## CdHgZn4O6 (P3m1)
PBEsol results
mean atomic volume: 13.3 Å3/atom

## MgPbSnTe3 (P3m1)
r2SCAN results
mean atomic volume: 31.3 Å3/atom

## rocksalt lutetium monobismuthide, -0.5% strain applied along the [001] axis
PBEsol results
mean atomic volume: 28.7 Å3/atom

## Hf5ZrC2P2 (Amm2), +1.5% biaxial strain in the (100) plane
r2SCAN results
mean atomic volume: 16.3 Å3/atom

## La8Bi2Te4SeS (C2/m)
PET-OMat-S (machine-learned potential) results
mean atomic volume: 33.1 Å3/atom

## TaCr2MnO8 (Cm)
PBEsol results
mean atomic volume: 11.6 Å3/atom

## Cu2Te (cuprous telluride) (Cmcm)
rVV10 results
mean atomic volume: 20.3 Å3/atom

## ferrocene (C10H10Fe) (P21/c), P = 2 GPa
r2SCAN+D3(BJ) results
mean atomic volume: 7.9 Å3/atom

## Cd2HgZn2Se5 (R3m)
SevenNet-l3i5 (machine-learned potential) results
mean atomic volume: 27.5 Å3/atom

## C10H2Cl2O2S2 (P21/c), at 6 GPa
rVV10 results
mean atomic volume: 11.3 Å3/atom
experiment: C10H2Cl2O2S2 (P21/c) at ambient pressure: volume = 14.55 Å³/atom (100 K, diffraction)

## Sr5Ag (P4/mmm), -2% biaxial strain in the (100) plane
r2SCAN results
mean atomic volume: 45.0 Å3/atom

## PtNi6Cu (P4/mmm)
HSE06 results
mean atomic volume: 12.1 Å3/atom